DFT results

When monoclinic WAlO4 (C2/m, No. 12) is calculated with PET-OMAD-S (machine-learned potential), the atomic volume is 9.9 Å^3/atom. In experiments on WAlO4 (C2/m), the volume is 9.78 Å³/atom (diffraction).
When Ta2Ni4Al5Ge (I4/mmm) is calculated with DFT (PBEsol), the atomic volume is 13.3 Å^3/atom.
When rosiaite-type calcium metaantimonate (-4.5% isotropic strain within the (0001) plane) is calculated with DFT (PBEsol), the atomic volume is 12.9 Å^3/atom. When unstrained CaSb2O6 (P-31m) is measured, the volume is 13.27 Å³/atom (294 K, diffraction).
When tetragonal ordered Rb1.5K0.5Te (P-4m2, No. 115) is calculated with DFT (PBEsol), the atomic volume is 48.6 Å^3/atom.
We ran WC on tetragonal BaAgGa (P4/nmm, No. 129) and found that its atomic volume is 27.6 Å^3/atom.
When Ta2Se5 (Cmmm) is calculated with r2SCAN meta-GGA, the atomic volume is 28.3 Å^3/atom.
We ran DFT (PBEsol) on Cs2WBr6 (Fm-3m) (remark: doubtful: a missing or small moment may come from starting with too little spin, or none) and found that its atomic volume is 32.7 Å^3/atom. When it is measured, the volume is 34.34 Å³/atom (diffraction).
When monoclinic BaZrAsPO8 (Cm, No. 8) is calculated with r2SCAN meta-GGA, the atomic volume is 15.5 Å^3/atom.
We ran PET-MAD-S 1.6 (machine-learned potential) on TiNb2 (Cmcm) and found that its atomic volume is 17.8 Å^3/atom.
When tetragonal Ti8NbVCo2 (I4/mmm, No. 139) (+1% isotropic strain within the (001) plane) is calculated with MACE-MPA-0 (machine-learned potential), the atomic volume is 15.5 Å^3/atom.
When orthorhombic ordered In0.75Al0.25As (Amm2, No. 38) is calculated with r2SCAN meta-GGA, the atomic volume is 27.0 Å^3/atom.
When orthorhombic Sc4Sb3Se (Pmm2, No. 25) is calculated with DFT (PBEsol), the atomic volume is 23.8 Å^3/atom.
When rhombohedral CsKS (R-3m, No. 166) is calculated with MACE-MPA-0 (machine-learned potential), the atomic volume is 40.9 Å^3/atom.
We ran HSE06 hybrid DFT on tetragonal ordered Sn0.5Si0.5O2 (I-4, No. 82) (uniaxial [100] strain of -3.6%) and found that its atomic volume is 17.9 Å^3/atom.
When rhombohedral SrCaSbI (R3m, No. 160) is calculated with PET-OMAD-S (machine-learned potential), the atomic volume is 35.7 Å^3/atom.
When tetragonal ordered Cd0.6Hg0.4Se (I-4m2, No. 119) (uniaxial [100] strain of -1%) is calculated with Stillinger-Weber (force field), the atomic volume is 27.7 Å^3/atom.
We ran MACE-MPA-0 (machine-learned potential) on CaAuSi (P4/nmm) and found that its atomic volume is 22.1 Å^3/atom.
When orthorhombic HfZr2Ru3Fe3Si3 (Imm2, No. 44) is calculated with r2SCAN meta-GGA, the atomic volume is 13.8 Å^3/atom.
We ran mBEEF on hexagonal magnesium diboride and found that its atomic volume is 9.4 Å^3/atom. In the lab, it shows a volume of 9.68 Å³/atom (diffraction).
When hexagonal ordered In1.5Al0.5O3 (P-6m2, No. 187) (uniaxial [11-20] strain of -0.8%) is calculated with DFT (PBEsol), the atomic volume is 12.1 Å^3/atom.
When Ti2AgAl3 (P2/m) is calculated with SOGGA, the atomic volume is 15.7 Å^3/atom.
We ran PET-OMAD-S (machine-learned potential) on trigonal SrAg2Se2 (P-3m1, No. 164) and found that its atomic volume is 23.7 Å^3/atom.
When PdAl4Si (R-3m) is calculated with PET-OMAD-S (machine-learned potential), the atomic volume is 17.3 Å^3/atom.
When rhombohedral Mg5Ga (R32, No. 155) is calculated with DFT (PBEsol), the atomic volume is 21.1 Å^3/atom.
When hexagonal Ca3Sr3As4P2 (P-62m, No. 189) is calculated with DFT (PBEsol), the atomic volume is 26.8 Å^3/atom.
We ran TM on tetragonal MoCoAl2 (P4/mmm, No. 123) (remark: not the ground state; doubtful) and found that its atomic volume is 13.3 Å^3/atom.
When monoclinic Zn2Al (C2/m, No. 12) is calculated with HISS, the atomic volume is 15.5 Å^3/atom.
We ran r2SCAN meta-GGA on Cu (Fm-3m) (-1% uniaxial strain along [110]) and found that its atomic volume is 11.4 Å^3/atom. When unstrained Cu (Fm-3m) is measured, the volume is 11.50 Å³/atom (diffraction).
When tetragonal NbRhPtPd (I-4m2, No. 119) is calculated with SevenNet-0 (machine-learned potential), the atomic volume is 15.6 Å^3/atom.
When orthorhombic SnGe2 (Pnnm, No. 58) is calculated with r2SCAN meta-GGA, the atomic volume is 23.4 Å^3/atom.
When monoclinic V3Ru2Ir (C2/m, No. 12) is calculated with HSE06 hybrid DFT, the atomic volume is 13.4 Å^3/atom.
We ran PET-OMat-S (machine-learned potential) on trigonal Pd3PtAg2S6 (P-3m1, No. 164) and found that its atomic volume is 18.9 Å^3/atom.